{"compound": "cubic In₃Te₄", "space_group": "Fd3̄m", "system": "neutral Cᵢ center, cell size N_atoms = 28", "method": "r²SCAN+D3(BJ)-ATM", "remark": "doubtful: the cells may differ in a second way, such as a distortion that only some of them made, so their differences needn't come from the stated change", "density of states within about 0.4 eV of the Fermi level [states/eV per atom]": 0.207}
{"compound": "monoclinic Ti₃CN₂", "space_group": "P2₁/m", "system": "neutral V_Ti center (next to 2 C and 4 N), cell size N_atoms = 24", "method": "rev-vdW-DF2", "density of states within about 0.4 eV of the Fermi level [states/eV per atom]": 0.242}
{"compound": "orthorhombic NbWO₄", "space_group": "Cmmm", "system": "neutral Nb_W center, cell size N_atoms = 24", "method": "DFT (LDA)", "density of states within about 0.4 eV of the Fermi level [states/eV per atom]": 0.427}
{"compound": "TiSe₂", "system": "2D slab", "method": "DFT-PBE", "density of states within about 0.4 eV of the Fermi level [states/eV per atom]": 0.269}
{"compound": "triclinic ordered Hf₀.₅Ti₀.₅Si₂", "space_group": "P1̄", "system": "Sc_Hf center, 1-in-6 replacement", "method": "DFT-PBE", "density of states within about 0.4 eV of the Fermi level [states/eV per atom]": 0.262}
{"compound": "CSi3", "space_group": "R-3m", "system": "N substituting for C, 1 in 8", "method": "vdW-DF-cx", "remark": "doubtful", "density of states within about 0.4 eV of the Fermi level [states/eV per atom]": 0.196}
{"compound": "tetragonal ordered Hf₀.₅Ti₀.₅N", "space_group": "P4/mmm", "system": "P_N center (next to 2 Hf and 4 Ti), x_P = 25%", "method": "WC", "density of states within about 0.4 eV of the Fermi level [states/eV per atom]": 0.489}
{"compound": "alpha-MoSi₂", "space_group": "I4/mmm", "method": "WC", "density of states within about 0.4 eV of the Fermi level [states/eV per atom]": 0.129}
{"compound": "monoclinic Pt₂S₂SeTe", "space_group": "Pm", "system": "Br_Te center, 1-in-4 replacement", "method": "optB88-vdW", "density of states within about 0.4 eV of the Fermi level [states/eV per atom]": 0.294}
{"compound": "Co2FeSi", "space_group": "Fm-3m", "system": "neutral Si-on-Fe antisite, 32-atom cell", "method": "DFT-PBE", "remark": "doubtful", "density of states within about 0.4 eV of the Fermi level [states/eV per atom]": 0.717, "spin polarisation near the Fermi level [%]": -46.10}
{"compound": "YCu", "space_group": "Pm-3m", "expt.": "C11 = 113.4 GPa (300 K, experiment quoted from Morris et al. 2004), C12 = 48.4 GPa (300 K, experiment quoted from Morris et al. 2004), C44 = 32.3 GPa (300 K, experiment quoted from Morris et al. 2004)", "method": "DFT-PBE", "density of states within about 0.4 eV of the Fermi level [states/eV per atom]": 0.725, "shear modulus (Hill average) [GPa]": 34.74, "Young's modulus (Hill average) [GPa]": 89.48, "elastic constant C11 [GPa]": 113.1, "elastic constant C12 [GPa]": 48.93, "elastic constant C44 [GPa]": 36.61}
{"compound": "ZrNi4Zn", "space_group": "F-43m", "system": "Hf substituting for Zr, 1 in 4", "method": "DFT-PBEsol", "density of states within about 0.4 eV of the Fermi level [states/eV per atom]": 0.689}
{"compound": "orthorhombic WNb₃", "space_group": "Pmmm", "system": "Ta_Nb center (site 1 of 3), -0.8% (100) biaxial strain ({110} of the parent cubic lattice), 4.17% Ta-doped", "method": "DFT-PBE", "density of states within about 0.4 eV of the Fermi level [states/eV per atom]": 0.960}
{"compound": "monoclinic GaAlNP", "space_group": "Pm", "system": "C_N center (next to 3 Al and 1 Ga), 1-in-8 replacement", "method": "DFT (LDA)", "density of states within about 0.4 eV of the Fermi level [states/eV per atom]": 0.101}
{"compound": "Cu12Sn2SiGe", "space_group": "Fmm2", "method": "rSCAN", "density of states within about 0.4 eV of the Fermi level [states/eV per atom]": 0.247}
{"compound": "tetragonal Ti₂V₂Mn₂FeCo", "space_group": "P4mm", "method": "DFT-PBE", "density of states within about 0.4 eV of the Fermi level [states/eV per atom]": 0.660, "spin polarisation near the Fermi level [%]": 21.01, "largest spin moment on one atom [μB]": 0.648}
{"compound": "hexagonal VNbC₂", "space_group": "P6̄m2", "system": "S_C center, 1-in-18 replacement", "method": "DFT-PBEsol", "density of states within about 0.4 eV of the Fermi level [states/eV per atom]": 0.739}
{"compound": "tetragonal ordered WGe₀.₄Si₁.₆", "space_group": "I4mm", "method": "PW91", "density of states within about 0.4 eV of the Fermi level [states/eV per atom]": 0.152}
{"compound": "hexagonal TiNb₂MoN₄", "space_group": "P6̄m2", "system": "Bi_Mo center, 1-in-4 replacement", "method": "DFT-PBEsol", "density of states within about 0.4 eV of the Fermi level [states/eV per atom]": 0.523}
{"compound": "hexagonal Ru₂B₃", "space_group": "P6₃/mmc", "system": "neutral Ru_B center (6-fold site), cell size N_atoms = 40", "method": "DFT-r2SCAN", "density of states within about 0.4 eV of the Fermi level [states/eV per atom]": 0.356}
{"compound": "CuZnSTe", "space_group": "R3m", "system": "Sb substituting for Zn, 14.3% Sb", "method": "DFT-r2SCAN", "density of states within about 0.4 eV of the Fermi level [states/eV per atom]": 0.392}
{"compound": "tetragonal CoNiCu", "space_group": "I4mm", "system": "neutral V_Co center, cell size N_atoms = 27", "method": "SCAN", "density of states within about 0.4 eV of the Fermi level [states/eV per atom]": 0.802, "spin polarisation near the Fermi level [%]": -59.47, "net spin moment of the cell [μB]": 20.77, "largest spin moment on one atom [μB]": 1.981}
{"compound": "Pd2Ga9Pb", "space_group": "P1", "system": "middle pair", "method": "DFT-PBEsol", "remark": "doubtful", "density of states within about 0.4 eV of the Fermi level [states/eV per atom]": 0.295}
{"compound": "rhombohedral SrHg", "space_group": "R3̄m", "method": "DFT-PBE", "density of states within about 0.4 eV of the Fermi level [states/eV per atom]": 0.653}